DFT results

tellurium trioxide (TeO3) (space group Ama2, orthorhombic) by LMBJ -> calculated E_gap 3.14 eV [experiment: TeO3 (VF3-type rhombohedral (phase I, beta-TeO3), R-3c): band gap 3.25 eV (powder)]